DFT results

Sc4Y3Te [Cmmm, #65] by AM05 => density of states within about 0.2 eV of the Fermi level 1.688 states/eV per atom
Y2WO6 [C2/m] by PET-MAD-S 1.6 (machine-learned potential) => volume 13.0 Å³/atom; vs observed: Y2WO6 (P212121): volume = 12.98 Å³/atom (diffraction)
W2Mo2NbCrC6 [Cm, #8], -2.4% biaxial strain in the (001) plane by r2SCAN => longest distance from W to its first shell of neighbours 2.165 Å, strain normal to the (001) plane 1.698 %
Cd6ZnS3Te4 [R3m, #160] by PET-MAD-S 1.6 (machine-learned potential) => lowest optical phonon at the zone centre (negative if imaginary) 14.62 cm⁻¹